r2SCAN+rVV10 predicts that monoclinic CsLi2ICl2 [P2_1/m] has an average volume per atom of 30 A^3/atom.

r2SCAN+rVV10 predicts that monoclinic Rb2La2NpS6 [C2/m] has an average volume per atom of 32 A^3/atom.

r2SCAN+rVV10 gives monoclinic CsAlP2Se3S4 [C2] an average volume per atom of 27 A^3/atom.

r2SCAN gives cubic VMn2Ru [F-43m] an average volume per atom of 14 A^3/atom.

r2SCAN gives orthorhombic Ni5CuB2 [Immm] an average volume per atom of 10 A^3/atom.

r2SCAN gives NbSb3(PO4)6 [R3] an average volume per atom of 14 A^3/atom.

r2SCAN gives tetragonal NbIr3In2 [P4/mmm] an average volume per atom of 16 A^3/atom.

r2SCAN predicts that orthorhombic Zr4PdPt [Cmmm] has an average volume per atom of 20 A^3/atom.

r2SCAN+U predicts that monoclinic FeSnF4 [P2_1/c] has an average volume per atom of 14 A^3/atom.

r2SCAN gives monoclinic Fe2Ni3Ir [P2_1/m] an average volume per atom of 12 A^3/atom.

r2SCAN predicts that La4AuAl12 [Im-3m] has an average volume per atom of 21 A^3/atom.

r2SCAN gives monoclinic Mg2Ag2Au [C2/m] an average volume per atom of 18 A^3/atom.

r2SCAN predicts that tetragonal WCrMn2Fe2Al2 [P-4m2] has an average volume per atom of 14 A^3/atom.

r2SCAN predicts that orthorhombic LaAuGe3 [Cmcm] has an average volume per atom of 21 A^3/atom.

r2SCAN gives monoclinic Ni3Rh2B2 [C2/m] an average volume per atom of 10 A^3/atom.

r2SCAN predicts that orthorhombic Cu4AuGe [Imma] has an average volume per atom of 13 A^3/atom.

r2SCAN+rVV10 predicts that monoclinic Rb2AcUS4 [P2/m] has an average volume per atom of 31 A^3/atom.

r2SCAN predicts that tetragonal FeGe2 [I4/mcm] has an average volume per atom of 14 A^3/atom.

r2SCAN+rVV10 gives triclinic C8HCsN4O2 [P-1] an average volume per atom of 14 A^3/atom. Experimentally, it has a volume of 14.87 Å³/atom (295 K, diffraction).

r2SCAN predicts that SrIn6Sn [Cmmm] has an average volume per atom of 28 A^3/atom.

r2SCAN gives cubic FrOs2O6 [Fd-3m] an average volume per atom of 15 A^3/atom.

r2SCAN gives tetragonal Pd5GaP [P4/mmm] an average volume per atom of 15 A^3/atom.

r2SCAN gives hexagonal Hf2PdAl3 [P6_3/mmc] an average volume per atom of 17 A^3/atom.

r2SCAN gives tetragonal FeAgZn2 [P4/mmm] an average volume per atom of 14 A^3/atom.